Calculated properties

When Ce6IrO12 [R-3] is calculated with PBEsol, the volume is 14.3 Å³ per atom. When niobium monoselenide [P63/mmc] is calculated with r2SCAN+rVV10, the volume is 17.9 Å³ per atom. We ran PBEsol on CuAuAl2Te4 [I-4] (at 2 GPa) and found that its volume is 27.2 Å³ per atom. When SrAgBi [P-6m2] is calculated with PBEsol, the volume is 30.0 Å³ per atom. When SrAgBi (P63/mmc) is measured, the volume is 29.10 Å³/atom (diffraction). When Co4IrPtNi2Al8 [Fmm2] is calculated with r2SCAN, the volume is 12.2 Å³ per atom. We ran PBEsol on Cu2I4BrCl [Pm] and found that its volume is 30.0 Å³ per atom. When NiAu3In [I4mm] (at 10 GPa) is calculated with r2SCAN, the volume is 15.9 Å³ per atom. When γ-manganous sulfide (at 0.5 gigapascals) is calculated with PBEsol (remark: not the ground state), the volume is 21.0 Å³ per atom. Experiment gives MnS (F-43m) at ambient pressure a volume of 21.95 Å³/atom (diffraction).